Computed values

Compound & Space group & Theory & Remark & Result & experiment \\
\hline
SnSi4Ge3C2 & Imm2, No. 44 & PET-OMAD-S (machine-learned potential) & - & Voigt–Reuss–Hill shear modulus 53.02 GPa; Hill-averaged Young's modulus 135.8 GPa; highest Γ-point phonon frequency of the simulation cell 694.8 cm^-1; mixing energy relative to SnSi4Ge5 and SnSi4C5 in the Imm2 structure 239.4 meV per atom & - \\
Al2CoRh & P4/mmm, No. 123 & PET-OMat-S (machine-learned potential) & - & Voigt–Reuss–Hill shear modulus 97.57 GPa; Hill-averaged Young's modulus 248.0 GPa; elastic stiffness constant C11 270.8 GPa; elastic stiffness constant C12 140.1 GPa; elastic stiffness constant C13 126.9 GPa; elastic stiffness constant C33 293.8 GPa & - \\
Ga3Al2AsSb4 & Cm & PET-OMAD-S (machine-learned potential) & - & Voigt–Reuss–Hill shear modulus 28.88 GPa; Hill-averaged Young's modulus 73.02 GPa & - \\
VTiZrN3 & P3m1, No. 156 & MACE-MPA-0 (machine-learned potential) & - & Voigt–Reuss–Hill shear modulus 116.9 GPa; Hill-averaged Young's modulus 302.6 GPa; elastic stiffness constant C11 387.4 GPa; elastic stiffness constant C12 153.6 GPa; elastic stiffness constant C13 185.9 GPa; elastic stiffness constant C33 382.4 GPa & - \\
Mg2AsBr & R3m, No. 160 & PBEsol & - & Voigt–Reuss–Hill shear modulus 9.73 GPa; Hill-averaged Young's modulus 26.15 GPa; elastic stiffness constant C11 60.89 GPa; elastic stiffness constant C12 37.23 GPa; elastic stiffness constant C13 13.99 GPa & - \\
InGa3N2As2 & Fmm2 & PET-OMat-S (machine-learned potential) & - & Voigt–Reuss–Hill shear modulus 41.58 GPa; Hill-averaged Young's modulus 107.4 GPa; highest Γ-point phonon frequency of the simulation cell 488.7 cm^-1; mixing energy relative to Ga2NAs and In2NAs in the P-4m2 structure 5.530 meV per atom; ν_VRH 0.291; Vickers hardness HV from an empirical formula 6.278 GPa & - \\
CsRbSnI6 & F-43m & PBE & doubtful & Voigt–Reuss–Hill shear modulus 3.30 GPa; Hill-averaged Young's modulus 8.82 GPa; ν_VRH 0.336 & - \\
ZrSiN2O & Cm, No. 8 & MACE-MPA-0 (machine-learned potential) & - & Voigt–Reuss–Hill shear modulus 50.84 GPa; Hill-averaged Young's modulus 127.6 GPa; highest Γ-point phonon frequency of the simulation cell 814.3 cm^-1; ν_VRH 0.255; polycrystalline P-wave velocity 6.493 km s⁻¹; transverse wave speed cT in a polycrystalline solid 3.723 km s⁻¹ & - \\
Co2PtNi3Si6 & Pm & SevenNet-l3i5 (machine-learned potential) & - & Voigt–Reuss–Hill shear modulus 38.67 GPa; Hill-averaged Young's modulus 108.5 GPa; ν_VRH 0.402 & - \\
SnGeSi4O12 & C2, No. 5 & MACE-MPA-0+D3(BJ) (machine-learned potential) & - & Voigt–Reuss–Hill shear modulus 33.28 GPa; Hill-averaged Young's modulus 78.30 GPa; highest Γ-point phonon frequency of the simulation cell 1069 cm^-1; mixing energy relative to SnSi2O6 and GeSi2O6 in the C2 structure 4.164 meV per atom; ν_VRH 0.176; polycrystalline P-wave velocity 5.012 km s⁻¹ & - \\
In2Sc3N5 & C2/m, No. 12 & PET-MAD-S 1.6 (machine-learned potential) & - & Voigt–Reuss–Hill shear modulus 122.8 GPa; Hill-averaged Young's modulus 305.2 GPa; ν_VRH 0.243; polycrystalline P-wave velocity 7.697 km s⁻¹; transverse wave speed cT in a polycrystalline solid 4.484 km s⁻¹; elastic Debye temperature θD 650.1 K & - \\
AlTiC2 & R-3m, No. 166 & PET-OMAD-S (machine-learned potential) & - & Voigt–Reuss–Hill shear modulus 105.2 GPa; Hill-averaged Young's modulus 277.5 GPa; elastic stiffness constant C11 438.9 GPa; elastic stiffness constant C12 176.5 GPa; elastic stiffness constant C13 179.0 GPa; elastic stiffness constant C33 356.2 GPa & - \\
HfSi2GeO8 & P-1, No. 2 & MACE-MPA-0+D3(BJ) (machine-learned potential) & - & Voigt–Reuss–Hill shear modulus 149.1 GPa; Hill-averaged Young's modulus 373.9 GPa; highest Γ-point phonon frequency of the simulation cell 872.3 cm^-1; mixing energy relative to Hf3GeO8 and Si3GeO8 in the C2/m structure 57.93 meV per atom; ν_VRH 0.254; polycrystalline P-wave velocity 8.353 km s⁻¹ & - \\
Ti5C2N3 & R-3m, No. 166 & GFN1-xTB (tight binding) & - & Voigt–Reuss–Hill shear modulus 116.6 GPa; Hill-averaged Young's modulus 302.5 GPa; elastic stiffness constant C11 409.6 GPa; elastic stiffness constant C12 170.3 GPa; elastic stiffness constant C13 167.3 GPa; elastic stiffness constant C33 412.1 GPa & TiC0.40N0.60 (alloy, Fm-3m): shear modulus 199 GPa (296 K, surface Brillouin scattering); TiC0.40N0.60 (rocksalt (B1), Fm-3m): Young's modulus 473 GPa (ceramic, 296 K, surface Brillouin scattering) \\
AlGa2As2Sb & Imm2, No. 44 & SevenNet-0 (machine-learned potential) & - & Voigt–Reuss–Hill shear modulus 21.40 GPa; Hill-averaged Young's modulus 56.43 GPa; ν_VRH 0.318; Vickers hardness HV from an empirical formula 3.232 GPa; polycrystalline P-wave velocity 4.123 km s⁻¹; transverse wave speed cT in a polycrystalline solid 2.128 km s⁻¹ & - \\
MgZn3Cd6In6 & P1 & PET-OMat-S (machine-learned potential) & - & Voigt–Reuss–Hill shear modulus 8.06 GPa; Hill-averaged Young's modulus 22.64 GPa; highest Γ-point phonon frequency of the simulation cell 221.4 cm^-1; ν_VRH 0.404; polycrystalline P-wave velocity 2.670 km s⁻¹; transverse wave speed cT in a polycrystalline solid 1.073 km s⁻¹ & - \\
Zn4TeSSe2 & Cm, No. 8 & Stillinger-Weber (force field) & - & Voigt–Reuss–Hill shear modulus 33.79 GPa; Hill-averaged Young's modulus 88.71 GPa; highest Γ-point phonon frequency of the simulation cell 420.4 cm^-1; mixing energy relative to Zn2SSe and Zn2TeSe in the Cm structure 20.49 meV per atom & - \\
CdZn4S5 & R3m & PET-OMat-S+D3(BJ) (machine-learned potential) & - & Voigt–Reuss–Hill shear modulus 28.66 GPa; Hill-averaged Young's modulus 75.80 GPa; elastic stiffness constant C11 115.2 GPa; elastic stiffness constant C12 49.32 GPa; elastic stiffness constant C13 44.43 GPa; elastic stiffness constant C33 134.1 GPa & - \\
Ca2Si & Fm-3m & LDA & - & Voigt–Reuss–Hill shear modulus 26.28 GPa; Hill-averaged Young's modulus 65.15 GPa; elastic stiffness constant C11 90.34 GPa; elastic stiffness constant C12 17.34 GPa; elastic stiffness constant C44 21.04 GPa; ν_VRH 0.239 & - \\
Ni5CoPt2 & Immm, No. 71 & EAM (force field) & - & Voigt–Reuss–Hill shear modulus 67.44 GPa; Hill-averaged Young's modulus 182.2 GPa; highest Γ-point phonon frequency of the simulation cell 289.9 cm^-1; mixing energy relative to PtNi3 and PtCo3 in the Cmmm structure 1.682 meV per atom; ν_VRH 0.351; polycrystalline P-wave velocity 4.690 km s⁻¹ & - \\
Pt3Te4S2 & R3, No. 146 & PET-OMat-S (machine-learned potential) & - & Voigt–Reuss–Hill shear modulus 25.02 GPa; Hill-averaged Young's modulus 62.78 GPa; elastic stiffness constant C11 135.6 GPa; elastic stiffness constant C12 46.07 GPa; elastic stiffness constant C13 26.39 GPa; elastic stiffness constant C33 29.95 GPa & - \\
Cs6OBrCl3 & R-3c, No. 167 & PBEsol & - & Voigt–Reuss–Hill shear modulus 6.35 GPa; Hill-averaged Young's modulus 16.16 GPa; elastic stiffness constant C11 19.61 GPa; elastic stiffness constant C12 7.77 GPa; elastic stiffness constant C13 6.59 GPa; elastic stiffness constant C33 25.46 GPa & - \\
Zn3MgO4 & P-43m, No. 215 & rigid-ion Morse (force field) & - & Voigt–Reuss–Hill shear modulus 35.83 GPa; Hill-averaged Young's modulus 99.23 GPa; mixing energy relative to ZnO and MgO in the F-43m structure -0.14 meV per atom & - \\
zinc-blende CdS & F-43m & PBEsol+D3(BJ) & - & Voigt–Reuss–Hill shear modulus 15.55 GPa; Hill-averaged Young's modulus 43.56 GPa; elastic stiffness constant C11 83.04 GPa; elastic stiffness constant C12 68.25 GPa; elastic stiffness constant C44 25.43 GPa; ν_VRH 0.401 & CdS (P63mc): Young's modulus 42 GPa, Poisson's ratio 0.38; CdS (hexagonal, P63mc): shear modulus 15 GPa (polycrystal, 293 K) \\